DFT results

MgYPt2 (space group Fm-3m, No. 225) by LAK (remark: doubtful: it includes the strain energy of another functional's geometry) -> formation enthalpy -1.08 eV atom⁻¹
ZrAuAl2 (space group P4/mmm, No. 123) by PET-OMAD-S (machine-learned potential) -> formation enthalpy -0.59 eV atom⁻¹
strontium disilicide (SrSi2) (space group Pnma, No. 62) by rev-vdW-DF2 (remark: doubtful: it includes the strain energy of another functional's geometry) -> formation enthalpy -0.31 eV atom⁻¹; vs experiment: SrSi2 (I41/amd): formation enthalpy = -120.9 kJ/mol (298 K, Knudsen effusion mass spectrometry and weight loss)
Ag2ZnGeTe2Se2 (space group P1, No. 1) by vdW-DF-C09 -> formation enthalpy -0.11 eV atom⁻¹
CsNa2SbSe2S2 (space group Fmm2, No. 42) by SOGGA11 (remark: doubtful: it includes the strain energy of another functional's geometry) -> formation enthalpy -0.58 eV atom⁻¹
Cu2AgZn (space group P4/mmm, No. 123) by r2SCAN+D3(BJ)-ATM -> formation enthalpy 0.01 eV atom⁻¹
gallium niobate (GaNbO4) (space group F-43m, No. 216) by DFT (PBEsol) -> formation enthalpy -2.34 eV atom⁻¹
Pb2GeSi7 (space group Imm2, No. 44) by WC (remark: doubtful: it includes the strain energy of another functional's geometry) -> formation enthalpy 0.24 eV atom⁻¹
ZrSc7Sn4 (space group I-42m, No. 121) by DFT (PBEsol) -> formation enthalpy -0.62 eV atom⁻¹
Cd4HgTe5 (space group R3m, No. 160) by MACE-MPA-0 (machine-learned potential) -> formation enthalpy -0.43 eV atom⁻¹
ScPt2Sn (space group I4/mmm) by AM05 -> formation enthalpy -0.90 eV atom⁻¹
Ca2AuSi (space group Fm-3m, No. 225) by r2SCAN meta-GGA -> formation enthalpy -0.59 eV atom⁻¹
WCu2Ni (space group Pmmm, No. 47) by SOGGA -> formation enthalpy 0.26 eV atom⁻¹
KNaZn3O4 (space group Cm, No. 8) by DFT (PBEsol) -> formation enthalpy -1.43 eV atom⁻¹
TiTaCoAl5 (space group P4/mmm, No. 123) by PET-OMat-S (machine-learned potential) (remark: not the ground state) -> formation enthalpy -0.23 eV atom⁻¹
Ba2TiFeO6 (space group Fm-3m) by BEEF-vdW -> formation enthalpy -2.54 eV atom⁻¹